compound & space group & case & method & volume [Å³/atom] & measured \\
\hline
NaBaLaCl6 & P3 & - & WC & 25 & - \\
AlBP2 & Pmn21 & +2.4% uniaxial strain along [001] & DFT (r2SCAN) & 16 & - \\
WZrC$_2$ & P-6, No. 174 & - & DFT (PBEsol) & 12 & - \\
MgZrTeO$_6$ & P312, No. 149 & (11-20) biaxial strain, ε = +2% & hybrid DFT (HSE06) & 12 & - \\
Bi$_2$In$_2$S$_5$O & P1, No. 1 & (010) biaxial strain, ε = -2.25% & CHGNet 0.3.0 (machine-learned potential) & 24 & - \\
indium monotelluride & R3m, No. 160 & (0001) biaxial strain, ε = -1.5% & HSE06+D3(BJ) & 33 & unstrained InTe (Fm-3m): volume 29.22 Å³/atom (diffraction) \\
CaLa$_2$InS & P4/mmm, No. 123 & - & DFT (r2SCAN) & 32 & - \\
SrBi2ZrO6 & R3 & - & r2SCAN+D3(BJ)-ATM & 16 & - \\
TaSiC$_2$ & Pmn2$_1$, No. 31 & - & DFT (r2SCAN) & 12 & - \\
HfTaN & Cmmm, No. 65 & - & hybrid DFT (HSE06) & 14 & - \\
TlCl$_2$Br & Cm, No. 8 & - & rVV10 & 30 & - \\
RbKMgCl4 & I4mm & - & rSCAN & 28 & - \\
ScRh$_2$NiB & P4/mmm, No. 123 & - & rev-vdW-DF2 & 13 & - \\
LaCo2SiGe & I4mm & - & DFT (r2SCAN) & 17 & - \\
CaSnF6 & Fm-3m & - & PBEsol+D3(BJ)-ATM & 18 & - \\
SrLa$_2$SnO$_6$ & R-3, No. 148 & - & WC & 16 & - \\